Calculated properties

Crystal; Symmetry; Case; Theory; Result; experiment
Hf₂Mn₃Fe; R3̄m; +2% uniaxial strain parallel to [0001]; GGA-PBEsol; magnetization M 0.51 μB/atom; -
SrCd₂InSn; Fmm2; -; GGA-PBEsol; "unit-cell parameter a 6.581 Å; cell length b 6.597 Å; unit-cell edge length c 12.34 Å; crystal density 6.769 g cm⁻³; average nearest-neighbor distance 2.967 Å; average distance from Cd to its 4 nearest neighbors 2.879 Å"; -
FeRh3Al2; P4/mmm; +1.5% uniaxial strain along [100]; HISS; atomic volume 13.3 Å³ per atom; -
ZrAgCu; P6̄m2; -; r2SCAN+rVV10; "DOS within ~0.2 eV of E_F 0.639 states/eV per atom; average electron speed at the Fermi level 4.735 10⁵ m/s; unscreened plasma energy averaged over polarisation directions 4.999 eV; in-plane Drude plasma frequency 4.632 eV; c-axis unscreened plasma energy 5.663 eV; (ρλ)_avg over directions 10.59 10⁻¹⁶ Ω m²"; -
Sr₃STe₂; I4/mmm; -; LDA; formation energy -2.01 eV/atom; -
HgTe; P42/mnm; -; HSE; atomic volume 37.4 Å³ per atom; HgTe (F-43m): volume 34.01 Å³/atom (diffraction)
NaLaOsH₆; F4̄3m; -; PET-MAD-S 1.6 (machine-learned potential); bulk modulus B 62 GPa; -
cubic BaSnO3; Pm-3m; -; RS-DDH; theoretical minimum direct band gap 3.490 eV; smallest direct gap 3.1 eV (cubic perovskite, single crystal, optical transmission)